{"formula": "TiCu2Al", "sg": "F-43m", "case": "at the lattice parameters of TiCu2Ga", "xc": "DFT-PBEsol", "resistivity ρ at 300 K [uOhm cm]": 29.9}
{"formula": "SrMg2PtCd", "sg": "I4mm", "case": "on the lattice of SrMg2PtIn", "xc": "DFT-PBEsol", "resistivity ρ at 300 K [uOhm cm]": 14.8}
{"formula": "BaSrGa2Sn2", "sg": "P4mm", "xc": "DFT-PBEsol", "resistivity ρ at 300 K [uOhm cm]": 71.0}
{"formula": "LaCu", "sg": "R-3m", "case": "at the lattice parameters of SrCu", "xc": "DFT (r2SCAN)", "resistivity ρ at 300 K [uOhm cm]": 96.7}
{"formula": "beta-lithium aluminide", "sg": "Fd-3m", "case": "(110) plane strained biaxially by +1.5%", "xc": "DFT-PBEsol", "resistivity ρ at 300 K [uOhm cm]": 33.2, "expt.": "unstrained LiAl (Fd-3m): resistivity = 27 μΩ cm (295 K)"}
{"formula": "Sc2CuSi2", "sg": "P4/mbm", "case": "at the lattice parameters of Sc2AgSi2", "xc": "DFT (r2SCAN)", "resistivity ρ at 300 K [uOhm cm]": 48.5}
{"formula": "hafnium indium carbide", "sg": "R3m", "xc": "DFT-PBEsol", "resistivity ρ at 300 K [uOhm cm]": 12.3, "expt.": "Hf2InC (211 MAX phase, P63/mmc): resistivity = 55 μΩ cm (300 K)"}
{"formula": "WMoAl2", "sg": "Pm", "case": "at the lattice parameters of WMoNi2", "xc": "DFT (r2SCAN)", "resistivity ρ at 300 K [uOhm cm]": 12.0}
{"formula": "ZnAu", "sg": "R-3m", "case": "4 + 4 superlattice", "xc": "DFT (r2SCAN)", "resistivity ρ at 300 K [uOhm cm]": 9.9, "expt.": "ZnAu (Pm-3m): resistivity = 7.9 μΩ cm (298 K)"}
{"formula": "MgLaPd2Al", "sg": "I-4m2", "xc": "DFT-PBEsol", "resistivity ρ at 300 K [uOhm cm]": 22.1}
{"formula": "CaInAl", "sg": "P-62m", "xc": "DFT (r2SCAN)", "resistivity ρ at 300 K [uOhm cm]": 38.4}
{"formula": "ScZn3", "sg": "P63/mmc", "case": "on the lattice of TiZn3", "xc": "DFT-PBEsol", "resistivity ρ at 300 K [uOhm cm]": 17.2}
{"formula": "SrAlPd2Ga", "sg": "I-4m2", "xc": "DFT (r2SCAN)", "resistivity ρ at 300 K [uOhm cm]": 13.9}
{"formula": "SrAl2SiSn", "sg": "P3m1", "xc": "DFT-PBEsol", "resistivity ρ at 300 K [uOhm cm]": 64.4}
{"formula": "MgZnAl", "sg": "F-43m", "xc": "DFT (r2SCAN)", "resistivity ρ at 300 K [uOhm cm]": 5.8}
{"formula": "TiVAlN", "sg": "P-6m2", "xc": "DFT-PBEsol", "resistivity ρ at 300 K [uOhm cm]": 35.7}
{"formula": "VNi2Ga", "sg": "P4/mmm", "xc": "DFT-PBEsol", "resistivity ρ at 300 K [uOhm cm]": 20.0}
{"formula": "ZrMoZn4", "sg": "F-43m", "xc": "DFT (r2SCAN)", "resistivity ρ at 300 K [uOhm cm]": 44.5}
{"formula": "ZrN", "sg": "R3m", "xc": "DFT-PBEsol", "resistivity ρ at 300 K [uOhm cm]": 34.9, "expt.": "ZrN (fcc, Fm-3m): resistivity = 21 μΩ cm"}
{"formula": "Sc2SbSe", "sg": "R-3m", "xc": "DFT-PBEsol", "resistivity ρ at 300 K [uOhm cm]": 32.4}
{"formula": "Mg2Ti2Au2AgZn", "sg": "P-4m2", "xc": "DFT (r2SCAN)", "resistivity ρ at 300 K [uOhm cm]": 28.3}
{"formula": "TiCu2Ga", "sg": "F-43m", "xc": "DFT (r2SCAN)", "resistivity ρ at 300 K [uOhm cm]": 26.0}
{"formula": "Ta3Ge4Si2", "sg": "C222", "xc": "DFT (r2SCAN)", "resistivity ρ at 300 K [uOhm cm]": 47.1}
{"formula": "Ca2Rh", "sg": "I4/mcm", "xc": "DFT-PBEsol", "resistivity ρ at 300 K [uOhm cm]": 13.8}